WNb$_3$ (space group Fm-3m, #225)
functional: DFT (PBEsol)
modulus of elasticity in shear: 45 GPa
E: 127 GPa

CsAsS (space group C2/m, #12)
functional: HSE06+D3
volume: 33.4 Å^3/atom

Mg$_{23}$Ba$_6$Si (space group Fm-3m, #225)
functional: r2SCAN meta-GGA
formation enthalpy: -0.07 eV per atom

InNb$_5$Zr$_2$ (space group P4/mmm, #123)
functional: isotropic Eliashberg theory in r²SCAN
isotropic Eliashberg T$_c$ (r2SCAN): 11.7 K

InSBr (space group Pbca, #61)
functional: r²SCAN+rVV10, harmonic
remark: relaxed again to a c axis 18% shorter than its try's
softest optical mode frequency at the Γ point (r2SCAN, negative for an unstable mode): 21 1/cm
maximum Γ-point phonon frequency ω$_{max}$ (r²SCAN, no non-analytic term correction): 327 1/cm
softest cell-doubling zone-boundary phonon in r2SCAN (imaginary frequencies given as negative): 13 1/cm
frequency of the most unstable phonon mode from r2SCAN (negative, or 0 if all modes are stable): 0 1/cm
highest frequency in the r²SCAN phonon dispersion: 330 1/cm
average phonon frequency (r2SCAN): 158 1/cm

Pd$_4$CuO$_5$ (space group Ama2, #40)
functional: r²SCAN+U
volume: 12.1 Å^3/atom

NiCaO$_2$ (space group R-3m, #166)
functional: HSE06 hybrid DFT
calculated direct gap E$_g$^dir: 5.31 eV

Hg2GaTe3I (space group Cm), temperature: 300
functional: r²SCAN+rVV10
lattice thermal conductivity along the c axis at 300 K (BTE, r2SCAN): 0.68 W m⁻¹ K⁻¹

Sr$_2$SiB$_2$O$_7$ (space group P-42$_1$m, #113)
functional: r2SCAN meta-GGA
volumetric mass density: 4.19 g/cc
E$_{compound}$ − E$_{competing}$ phases: 55 meV/atom
cohesive energy: 6.39 eV per atom

Lu$_2$Ca$_3$Si$_3$O$_{12}$ (space group Ia-3d, #230)
functional: r²SCAN, averaged at 300 K, over all directions
direction-averaged hole mass: 1.80 m_e

LiSi$_2$As$_3$ (space group Cmc2$_1$, #36)
functional: r²SCANh
net magnetic moment μ: 0.00 Bohr magnetons per atom

Nb$_3$Ta$_3$Ce$_2$Se$_6$S$_6$ (space group P-62m, #189)
functional: r2SCAN meta-GGA
formation enthalpy: -1.42 eV per atom

w-AlN
functional: at 0 K, r²SCAN
maximum clamped Pockels coefficient r^S: 2.40 pm/V
largest clamped electro-optic figure of merit n³r/ε with ε along the field: 2.37 pm/V
maximum clamped electro-optic figure of merit n³r: 21.6 pm/V

NbTi$_2$C$_3$ (space group P-3m1, #164)
functional: r2SCAN meta-GGA
modulus of elasticity in shear: 207 GPa
E: 498 GPa

Li2CoSi3 (space group P63/mmc), (21-30) surface, no spin
functional: r2SCAN meta-GGA
surface formation energy: 1.11 J m-2

Sc$_4$As$_3$Se (space group Cmmm, #65)
functional: r2SCAN meta-GGA
phonon-limited resistivity along the most conductive direction at 300 K: 16.33 micro-ohm cm

HfGaBeN$_3$ (space group Cc, #9)
functional: r2SCAN meta-GGA
calculated band gap: 2.98 eV

SnMg$_6$Ca$_3$GeSi$_3$ (space group P6$_3$, #173)
functional: r2SCAN meta-GGA
volumetric mass density: 2.86 g/cc
E$_{compound}$ − E$_{competing}$ phases: 31 meV/atom
cohesive energy: 3.11 eV per atom

AgCu3O2 (space group I4132), temperature: 600, bands: hse06, carriers: electrons, doping: 19
functional: derived from AMSET without the carriers' screening of phonons (r²SCAN's bands fitted to HSE06's, with spin-orbit coupling), and from the phonons' Boltzmann equation (r²SCAN+U)
ZT_max (n-type, T = 600 K, κ$_{ph}$ scaled from 300 K): 0.41

Ga$_2$InOs (space group P-42$_1$m, #113)
functional: r²SCAN+rVV10
net magnetic moment μ: 0.00 Bohr magnetons per atom

(120) Al$_3$BeAs$_3$Se surface (space group Pmn2$_1$, #31)
functional: r2SCAN meta-GGA
surface formation energy: 0.57 J m-2

Cu2GaAlO4 (space group C2/m)
functional: HSE06 hybrid DFT
calculated direct gap E$_g$^dir: 3.16 eV
calculated E$_{gap}$ with SO coupling: 2.95 eV
experiment: CuAl0.5Ga0.5O2 (alloy, R-3m): band gap = 2.84 eV (optical absorption)

TeO$_2$ (space group Fm-3m, #225)
functional: r2SCAN meta-GGA
modulus of elasticity in shear: 75 GPa
E: 197 GPa
experiment: TeO2 (P41212): Young's modulus = 45 GPa; TeO2 (tetragonal, P41212): shear modulus = 20.42 GPa (293 K, Hill average from single-crystal constants, ultrasonic pulse)

Ti$_5$Mn$_6$Ge$_7$O$_{30}$ (space group P-1, #2)
functional: r²SCAN+U
formation enthalpy: -2.38 eV per atom

Nb$_3$Ti$_2$B$_2$ (space group Pmmn, #59)
functional: r2SCAN meta-GGA
volumetric mass density: 6.82 g/cc
E$_{compound}$ − E$_{competing}$ phases: 45 meV/atom
cohesive energy: 6.33 eV per atom
electronic DOS g(E$_F$): 0.87 per eV per atom

cubic PrH$_2$
functional: the free ion's multiplets
effective magnetic moment of the free f ion at 300 K: 3.6 Bohr magnetons

2H-WSe$_2$
functional: optB86b-vdW
formation enthalpy: -0.55 eV per atom
experiment: formation enthalpy = -185.5 kJ/mol (powder, 298.15 K, fluorine combustion calorimetry)

(-221) Sb$_2$Br$_5$Cl surface (space group P1, #1)
functional: r²SCAN+rVV10
surface formation energy: 0.12 J m-2

Sn3TeSe2 (space group P3m1)
functional: HSE06 hybrid DFT
remark: without spin-orbit coupling
calculated band gap: 0.17 eV

Nb$_3$CuO$_8$ (space group P-1, #2)
functional: DFT (PBEsol)
volumetric mass density: 4.77 g/cc
E$_{compound}$ − E$_{competing}$ phases: 17 meV/atom

(001) ReMoTa$_4$N$_4$ surface (space group P4/mmm, #123)
functional: r2SCAN meta-GGA
surface formation energy: 1.50 J m-2

(102) CuBaSbF surface (space group P4/nmm, #129)
functional: r²SCAN+rVV10
work function φ: 3.65 eV